Computed values

crystal, symmetry, system, theory, remark, result, experiment
MgHfBi intermetallic, -, "(100) thin film, about 11 Å thick ({110} on the underlying tetragonal axes), with Hg for the outermost Mg", HISS, -, work function 4.2 eV, -
InGaBi2, I-42d, "(110) surface, 9.2 Å film", r2SCAN+rVV10, doubtful: it includes the strain energy of another functional's geometry, γ_surf 0.5 J m⁻², -
tantalum ruthenium germanide (TaRuGe), "P-6m2, No. 187", -, GGA-PBEsol, -, D(E) averaged from about 0.4 eV below to about 0.4 eV above E_F 0.520 states/eV per atom, -
WMo3Se6Te2, Pm, "neutral W-on-Te antisite (next to 2 Mo and 1 W), 24-atom cell, from the pure elements", BEEF-vdW, doubtful: it includes the strain energy of another functional's geometry, formation enthalpy 4.6 eV, -
beryllium cadmium tin arsenide (BeCdSn2As4), "I-4, No. 82", -, r²SCAN, -, conduction-band effective mass 0.05 mₑ, -
4H hexagonal Ag, -, -, SCC-DFTB (tight binding), -, volume per atom 19 A^3/atom, volume 18.04 Å³/atom (diffraction)
Au4Ag3Bi intermetallic, "Pmma, No. 51", "Au(Ag)^{0} (site 3 of 3), 32-atom cell", r²SCAN, doubtful, D(E) averaged from about 0.4 eV below to about 0.4 eV above E_F 0.257 states/eV per atom, -
Sc3Pt2Sn3 intermetallic, "P-62m, No. 189", -, GGA-PBEsol, -, elastic stiffness constant C33 123.4 GPa; elastic stiffness constant C44 64.09 GPa; Poisson's ratio (Voigt–Reuss–Hill average) 0.295; longitudinal sound speed in the polycrystalline material 4.329 km/s; transverse sound velocity v_t of the polycrystalline aggregate 2.335 km/s; Debye temperature Θ_D from the average sound velocity 286.4 K, -
Sr2In3GaS8, P222, -, PET-MAD-S 1.6 (machine-learned potential), -, compression modulus 36 GPa, -
Ra4Mg4SbP3H4, "P3m1, No. 156", -, SOGGA, -, volume per atom 23 A^3/atom, -
W2Co3Ni3 intermetallic, "R32, No. 155", -, r²SCAN, -, length of lattice vector a 6.698 angstrom; unit-cell parameter c 7.181 angstrom; density 12.87 g/cm^3; mean distance to the closest neighbouring atom 2.345 angstrom; shortest nearest-neighbor distance 2.294 angstrom, -
yttrium rhodium aluminum germanide (YRhAl4Ge2), "R-3m, No. 166", "Al(Ge)^{0}, 32-atom cell, from the pure elements", r2SCAN+SOC, -, formation enthalpy 1.5 eV, -
Cs4IrS2O2, P-1, -, GGA-PBEsol, -, magnetic moment 0.1 μB/atom, -
ZnGaNO, "Pca21, No. 29", "As(N), 1 in 8", PET-OMat-S (machine-learned potential), -, substitutional energy 2.2 eV, -
In4S2Se3Te, -, sheet, HISS+SOC, doubtful, E_vac − E_CBM 5.5 eV, -
magnesium germanide (Mg3Ge2), "P43212, No. 96", -, GGA-PBEsol, -, D(E) averaged from about 0.4 eV below to about 0.4 eV above E_F 0.311 states/eV per atom, -